## monoclinic TiReS$_2$Se$_2$ (Pm, #6)
DFT (LDA) results
density of states within about 0.4 eV of the Fermi level: 0.488 states/eV per atom

## SnS$_2$, nanosheet
PET-OMat-S (machine-learned potential) results
lowest optical phonon at the zone centre (negative if imaginary): 187.9 cm⁻¹

## beta-tin Ge
DFT (r2SCAN) results
density of states within about 0.2 eV of the Fermi level: 0.383 states/eV per atom
mean Fermi velocity: 13.89 10⁵ m/s

## orthorhombic Pb$_3$HfTi$_2$O$_9$ (Pmm2, #25)
DFT-PBEsol results
volume: 13.2 Å³/atom

## hexagonal ZnS, uniaxially strained by +2.4% along [11$\bar{2}$0]
PET-OMAD-S (machine-learned potential) results
volume: 19.4 Å³/atom
experiment: unstrained ZnS (P63mc): volume = 19.81 Å³/atom (diffraction)

## C2GeSi5 (Cmm2)
DFT-PBE results
volume: 15.3 Å³/atom

## Ga2NP (P3m1), at 5 GPa
LAK results
density of states within about 0.2 eV of the Fermi level: 0.044 states/eV per atom

## cubic La2O3 (Ia-3)
DFT (r2SCAN) results
lattice constant a: 11.37 Å
density: 5.896 g/cm³
mean distance to the nearest neighbour: 2.418 Å
shortest distance from La to another atom: 2.415 Å
experiment: a = 11.286 Å (cubic, powder, 298 K, minority phase in V-Fe-Ti-Cr-La alloy, 2 at% La, XRD Rietveld refinement), density = 5.898 g/cm³ (cubic)

## rhombohedral Mg$_2$LaPt$_9$ (R$\bar{3}$m, #166)
PET-OMat-S (machine-learned potential) results
formation energy: -0.67 eV/atom

## hexagonal Mn$_2$AlP$_3$ (P$\bar{6}$m2, #187), 9 GPa
DFT-PBEsol results
density of states within about 0.2 eV of the Fermi level: 0.748 states/eV per atom

## CdSn2MgO4 (P4mm)
optB88-vdW results
remark: doubtful
mean electron effective mass: 0.45 m_e

## SrSe2 (I4/mcm), on the lattice of SrS2
DFT-PBEsol results
elastic constant C33: 114.8 GPa
elastic constant C44: 38.29 GPa
Poisson's ratio (Hill average): 0.315
longitudinal speed of sound in a polycrystal: 4.793 km/s
transverse speed of sound in a polycrystal: 2.490 km/s
elastic Debye temperature: 291.2 K

## trigonal TiSi$_3$C$_4$ (P3m1, #156), uniaxially strained by -3% along [11$\bar{2}$0]
PET-OMAD-S (machine-learned potential) results
volume: 10.8 Å³/atom

## AuAlTe2 (P-3m1)
DFT-PBEsol results
density of states within about 0.2 eV of the Fermi level: 0.358 states/eV per atom
mean Fermi velocity: 6.931 10⁵ m/s

## Zn2As2O7 (C2/m), +2% uniaxial strain along [010]
DFT (r2SCAN) results
hole mass (harmonic mean over directions): 1.645 m_e
energy relative to the unstrained cell: 1.449 meV/atom
uniaxial stress, positive in tension: 1.960 GPa

## tetragonal NaVO$_2$S (P4/mmm, #123)
DFT-PBEsol results
volume: 13.0 Å³/atom

## TaVMoO8 (Cm), -2% uniaxial strain along [001]
DFT-PBEsol results
volume: 13.1 Å³/atom

## trigonal VWSb$_2$ (P$\bar{3}$m1, #164)
LAK results
net magnetic moment: 0.49 μB/atom

## cubic ordered AlP$_{0.5}$Sb$_{0.5}$ (F$\bar{4}$3m, #216)
DFT-PBE results
energy relative to the P-4m2 order: 15.27 meV/atom

## hexagonal CdTe
DFT-PBEsol results
elastic constant C13: 31.41 GPa
elastic constant C33: 72.50 GPa
elastic constant C44: 11.09 GPa
Poisson's ratio (Hill average): 0.368
longitudinal speed of sound in a polycrystal: 3.240 km/s
transverse speed of sound in a polycrystal: 1.479 km/s
experiment: CdTe (zincblende, F-43m): Poisson's ratio = 0.41, longitudinal speed of sound = 3.4 km/s (300 K), transverse speed of sound = 1.7 km/s (300 K)

## Mg3ZnO4 (R-3m), +0.5% uniaxial strain along [11-20]
MACE-MPA-0 (machine-learned potential) results
energy relative to the unstrained cell: 0.188 meV/atom
uniaxial stress, positive in tension: 1.226 GPa

## orthorhombic ordered GaTe$_{0.25}$Se$_{0.25}$S$_{0.5}$ (Fmm2, #42), uniaxially strained by -1.5% along [001]
DFT-PBEsol results
energy relative to the unstrained cell: 0.588 meV/atom
uniaxial stress, positive in tension: -0.471 GPa

## double perovskite BiNaCs₂F₆
DFT-PBEsol results
lowest optical phonon at the zone centre (negative if imaginary): 46.97 cm⁻¹

## tetragonal Co$_2$NiCu$_2$Al$_5$ (P4mm, #99), +0.75% isotropic strain within the (001) plane
DFT-PBEsol results
volume: 12.1 Å³/atom

## hexagonal LiBr (P6$_3$/mmc, #194)
PBE+D3(BJ) results
shear modulus (Hill average): 21.34 GPa
Young's modulus (Hill average): 52.32 GPa
energy relative to the rocksalt structure: 13.15 meV/atom
Poisson's ratio (Hill average): 0.226
longitudinal speed of sound in a polycrystal: 4.063 km/s
experiment: LiBr (NaCl structure, Fm-3m): Young's modulus = 37.67 GPa (polycrystal, 298 K, Voigt-Reuss-Hill average of single-crystal constants, from single-crystal elastic constants); LiBr (rock salt, Fm-3m): shear modulus = 14.7 GPa (300 K, Hill average of single-crystal elastic constants, ultrasonic pulse), Poisson's ratio = 0.253 (295 K, Hill average of single-crystal elastic constants, ultrasonic pulse), longitudinal speed of sound = 3.613 km/s (300 K, Hill average of single-crystal elastic constants, ultrasonic pulse)

## tetragonal CrFeZnTl (P4mm, #99)
SevenNet-0 (machine-learned potential) results
remark: not the ground state
bulk modulus: 98 GPa

## monoclinic SnWO$_5$ (Pm, #6)
DFT-PBEsol results
shortest distance from O to its first shell of neighbours: 1.789 Å
longest distance from O to its first shell of neighbours: 2.168 Å

## fluorite-type NiSi$_2$
DFT-PBEsol results
lattice constant a: 5.391 Å
density: 4.870 g/cm³
mean distance to the nearest neighbour: 2.334 Å
shortest distance from Ni to its first shell of neighbours: 2.334 Å
longest distance from Ni to its first shell of neighbours: 2.334 Å
experiment: a = 5.416 Å (cubic), density = 4.86 g/cm³

## orthorhombic Zr$_2$NbRu$_3$Si$_3$ (Amm2, #38)
DFT-PBEsol results
formation energy: -0.88 eV/atom

## trigonal Cd$_2$ZnS$_3$ (P3m1, #156)
DFT-PBE results
volume: 24.1 Å³/atom

## Sc3In2N5 (C2/m)
PET-OMAD-S (machine-learned potential) results
formation energy: -1.16 eV/atom

## tetragonal ordered HgTe$_{0.5}$S$_{0.5}$ (P4/mmm, #123)
DFT-PBE results
density of states within about 0.2 eV of the Fermi level: 0.516 states/eV per atom
mean Fermi velocity: 6.217 10⁵ m/s